First-principles data

crystal; space group; system; method; remark; result; measured
cubic HfK2NbO6; Fm-3m; -; MS0; -; DOS near EF (about ±0.2 eV) 0.513 states/eV per atom; -
tetragonal La3Zn2; I4/mmm; -; GGA-PBEsol; -; theoretical band-gap energy 0.0 eV; -
HfSnSe4; C2/m; on the lattice of HfSnS4; HSE06+D3(BJ); -; DOS near EF (about ±0.2 eV) 0.069 states/eV per atom; -
NaYRuH6; F-43m; -2.4% biaxial strain in the (111) plane; r²SCAN; -; "E(ε) − E(0) 5.444 meV per atom; average in-plane stress (tensile positive) -3.984 GPa"; -
ZrZnAg; P4/nmm; -; SCAN+rVV10; -; DOS near EF (about ±0.2 eV) 0.599 states/eV per atom; -
cubic AlMgZn; F-43m; -; GAM; -; "DOS near EF (about ±0.2 eV) 0.332 states/eV per atom; mean Fermi velocity ⟨vF⟩ 10.64 10⁵ m/s; G_VRH 23.20 GPa; Young's modulus E in the Hill approximation 61.12 GPa; single-crystal elastic constant C11 78.38 GPa; single-crystal elastic constant C12 44.39 GPa"; -
Sc2SiGeSe6; R3; -3% biaxial strain in the (0001) plane; PBE0; -; theoretical band-gap energy 2.4 eV; -
C54 titanium digermanide; Fddd; (100) in-plane biaxial strain of +2%; PET-OMat-S (machine-learned potential); -; volume 17 A^3/atom; unstrained TiGe2 (Fddd): volume 15.97 Å³/atom (diffraction)
BaCaMo2O8; I-4; -; MS-PBEl; -; "hole effective mass mh* harmonically averaged over directions 2.834 mₑ; mixing enthalpy with respect to I41/a CaMoO4 and I41/a BaMoO4 29.00 meV per atom"; -
monoclinic C5Ta6; C2/m; (001) in-plane biaxial strain of +1%; GGA-PBEsol; -; "DOS near EF (about ±0.4 eV) 0.317 states/eV per atom; E(ε) − E(0) 3.912 meV per atom; average in-plane stress (tensile positive) 5.191 GPa"; -
trigonal Mo4SSe7; P3m1; -; rVV10; -; ΔEf -0.4 eV/atom; -
hexagonal Mg4Se3Te; P63mc; -; r²SCAN; -; volume 28 A^3/atom; -
monoclinic GaIn3SSeTe2; Cm; +4.5% shear deformation between [001] and [010]; rVV10; -; "E(ε) − E(0) 4.015 meV per atom; shear stress τ 0.882 GPa"; -
monoclinic H2I2OPb2S; Cm; -; GW (G0W0@PBEsol); -; theoretical band-gap energy 2.8 eV; -
orthorhombic Ir5Re; Cmmm; (001) in-plane biaxial strain of +3%; HSE; -; volume 15 A^3/atom; -
rock-salt InSe; Fm-3m; -; AM05; -; theoretical band-gap energy 0.0 eV; InSe (phase not stated): band gap 1.23 eV (single crystal, 298 K, indirect)
tetragonal AuBr4Cs5; I4/mmm; -; PET-OMat-S (machine-learned potential); -; volume 51 A^3/atom; -
orthorhombic CdHfO3 (cadmium hafnate); Cmcm; -; r²SCAN; -; volume 12 A^3/atom; -
tetragonal CuInNi2; I4/mmm; -; r²SCAN; -; "DOS near EF (about ±0.2 eV) 0.351 states/eV per atom; mean Fermi velocity ⟨vF⟩ 6.828 10⁵ m/s; direction-averaged Drude plasma frequency 6.050 eV; Drude ħω_p (ab-plane component) 5.159 eV; unscreened plasma frequency along c 7.521 eV; ρ0λ averaged over transport directions 10.08 10⁻¹⁶ Ω m²"; -
HfTaB4; P6/mmm; -; r²SCAN; without LO-TO splitting; highest phonon wavenumber at q = 0 (without LO–TO splitting) 800 cm^-1; -
Nb3Mo; C2/m; -; HSE; -; volume 17 A^3/atom; -
W2Co; Fmmm; -; GGA-PBEsol; -; volume 14 A^3/atom; -
tetragonal Cu2HgPbS4; I-42m; (001) in-plane biaxial strain of +1%; r²SCAN; without LO-TO splitting; highest phonon wavenumber at q = 0 (without LO–TO splitting) 295 cm^-1; -
rhombohedral BaCO3 (barium carbonate); R3m; (0001) in-plane biaxial strain of -1%; GGA-PBEsol; -; volume 15 A^3/atom; unstrained BaCO3 (Pnma): volume 15.23 Å³/atom (diffraction)